Q: What does PET-OMAD-S (machine-learned potential) give for HfNSnZn (Cmcm)?
A: The V/N is 17.8 A^3/atom.

Q: What does PET-OMat-S (machine-learned potential) give for Sc3Ru2NiSn3 (P-62m)?
A: The V/N is 18.5 A^3/atom.

Task: estimate the PET-OMat-S (machine-learned potential) result for AsCdSbSn (Cc).
Answer: V/N 32.8 A^3/atom

Task: estimate the r²SCAN result for ordered AgBS0.5Se1.5 (C2).
Answer: V/N 18.3 A^3/atom

Q: What does HSE06 give for Br2Cl2F2K2Si (Fmmm)?
A: The V/N is 25.8 A^3/atom.

Task: estimate the PET-OMat-S (machine-learned potential) result for As5Ga3In3P (R3).
Answer: V/N 26.2 A^3/atom

In the lab, CsCuO (Ama2) shows a volume of 25.60 Å³/atom (diffraction).
Task: estimate the MACE-MPA-0 (machine-learned potential) result for CsCuO (I4/mmm).
Answer: V/N 25.6 A^3/atom

Q: What does PBEsol give for AlAuNb (P-6m2)?
A: The V/N is 16.6 A^3/atom.

Task: estimate the r²SCAN result for Ba2CaGe3La3Sn3 (C2).
Answer: V/N 31.4 A^3/atom

Task: estimate the PBEsol result for AgAu3Ga3 (Fmm2).
Answer: V/N 17.0 A^3/atom

Q: What does PBEsol give for CuInMg2S4 (I-42m)?
A: The V/N is 21.6 A^3/atom.

Task: estimate the vdW-DF2 result for ordered SiSe0.5S0.5 (C2).
Answer: V/N 26.9 A^3/atom

Task: estimate the r²SCAN result for Pd4Pt4Si3Ge (I4mm).
Answer: V/N 15.3 A^3/atom

Task: estimate the PBEsol result for PtZn3 (I4/mmm).
Answer: V/N 13.8 A^3/atom

Task: estimate the r²SCAN result for InLa2Ni2 (P4/mbm).
Answer: V/N 22.5 A^3/atom

Experiment gives O3W (P21/c) a volume of 13.24 Å³/atom (diffraction).
Q: What does PBEsol give for O3W (R-3c)?
A: The V/N is 13.8 A^3/atom.

Task: estimate the PBEsol result for Cu4MnTe2Se2 (C2).
Answer: V/N 20.4 A^3/atom

Task: estimate the PET-OMat-S (machine-learned potential) result for BaPb4STe4 (Immm).
Answer: V/N 35.2 A^3/atom

In experiments on Cu2S4SnZn (I-4), the volume is 20.02 Å³/atom (293 K, diffraction).
Q: What does r²SCAN give for stannite Cu2S4SnZn?
A: The V/N is 19.8 A^3/atom.

Task: estimate the MACE-MPA-0+D3(BJ) (machine-learned potential) result for Li2H8AsPC2O6 (P2_1).
Answer: V/N 10.6 A^3/atom

Q: What does MACE-MPA-0+D3(BJ) (machine-learned potential) give for BiO7SbTe2 (C2)?
A: The V/N is 15.8 A^3/atom.

Q: What does GFN1-xTB (tight binding) give for ordered In0.25Al0.75As0.5P0.5 (Pmm2)?
A: The V/N is 22.6 A^3/atom.

Q: What does BEEF-vdW give for La3RhIn4 (Im-3m)?
A: The V/N is 28.7 A^3/atom.

Q: What does PBEsol give for AgAuNa2Te2 (P-6m2)?
A: The V/N is 25.8 A^3/atom.

Q: What does r²SCAN give for FeCo5Pd2 (P3m1)?
A: The V/N is 12.1 A^3/atom.

Task: estimate the PBEsol result for La3O8 (P-31m).
Answer: V/N 16.7 A^3/atom

Q: What does PET-OMAD-S (machine-learned potential) give for Ba4PPt (C2/c)?
A: The V/N is 43.9 A^3/atom.

Q: What does PET-OMat-S (machine-learned potential) give for AuPt2Sn4 (R-3m)?
A: The V/N is 22.9 A^3/atom.

Q: What does HSE06 give for LaO2 (Amm2)?
A: The V/N is 15.5 A^3/atom.

Q: What does PBEsol give for Pd3Sn4 (R-3m)?
A: The V/N is 20.8 A^3/atom.

Task: estimate the GAM result for L12 FePd3 (Pm-3m).
Answer: V/N 15.3 A^3/atom

Task: estimate the HSE06 result for Ba2CaUO6 (P21/c).
Answer: V/N 16.3 A^3/atom